Calculated properties

Compound; Symmetry; Case; Method; Result; expt.
trigonal ordered Sn0.125Si0.875; P3m1; -; LDA; computed band gap 0.00 eV; -
tetragonal Mo2IrRh intermetallic; P4/mmm; under biaxial strain of +2.4% in the (001) plane, other dimensions fixed; optB88-vdW; "near-Fermi-level density of states (DOS, window half-width ≈ 0.2 eV) 0.587 states/eV per atom; mean Fermi velocity ⟨vF⟩ 6.324 10⁵ m/s; strain energy per atom 33.31 meV/atom; average of the two in-plane principal stresses (tension taken as positive) 14.13 GPa"; -
hexagonal Fe3PbGe2 (iron lead germanide); P-6m2; at the lattice parameters of Fe3Sn2Pb; r2SCAN; "average nearest-neighbor distance ⟨dNN⟩ 2.638 angstrom; average Ge-site bond length (6 nearest neighbors) 2.707 angstrom"; -
trigonal Mg3Hg2ZnS6 (magnesium mercury zinc sulfide); P3m1; -; r2SCAN; "crystallographic density Dx 4.359 g/cm3; average nearest-neighbor distance ⟨dNN⟩ 2.449 angstrom; lattice parameter a 4.029 angstrom; unit cell dimension c 19.83 angstrom; average S-site bond length (4 nearest neighbors) 2.473 angstrom"; -
rhombohedral Zn3MgS3Se; R3m; -; DD-RSH-CAM; computed band gap 3.87 eV; -
orthorhombic TiGeSi2O8; Immm; (001) plane strained biaxially by +1.6%; MACE-MPA-0 (machine-learned potential); cell volume per atom 9.3 Å3/atom; -
trigonal Ga2AlN3 (gallium aluminum nitride); P3m1; -; GW (G₀W₀@HSE06); computed direct band gap 4.206 eV; Ga2AlN3 (alloy, P63mc): band gap = 4.09 eV (film, photoluminescence peak)
orthorhombic Li3Na3TePo2; Imm2; -; PBEsol; conduction-band effective mass 0.17 mₑ; -
SrAl2O4; C2; -0.75% biaxial strain in the (010) plane; DD-r2SCANH; computed band gap 8.01 eV; unstrained SrAl2O4 (P21): band gap = 6.5 eV
tetragonal B2NAs; I-42d; -; GFN1-xTB (tight binding); cell volume per atom 9.2 Å3/atom; -
monoclinic Mg5AsP7; Cm; -; HSE06; computed band gap 1.03 eV; -
cubic MoSi (molybdenum silicide); Pm-3m; -; PBEsol; cell volume per atom 13.8 Å3/atom; -
Cd5HgTe6; P31m; -; Stillinger-Weber (force field); cell volume per atom 33.9 Å3/atom; -
tetragonal Sc4Co intermetallic; I4/m; -; r2SCAN; lowest zone-center optical phonon frequency (negative if imaginary) 93.39 cm^-1; -
orthorhombic AgRhPbS4 (silver rhodium lead sulfide); Imma; -; PBEsol; E_f -0.33 eV per atom; -
AlGa3N2AsSb; Pmm2; -; PET-MAD-S 1.6 (machine-learned potential); "modulus of rigidity (Hill average) 38.27 GPa; E_VRH 101.3 GPa; maximum phonon frequency at Γ (simulation cell) 538.5 cm^-1; Poisson's ratio from the Hill-averaged bulk and shear moduli 0.323; polycrystalline longitudinal elastic wave velocity vl 5.152 km/s; vt (polycrystal) 2.634 km/s"; -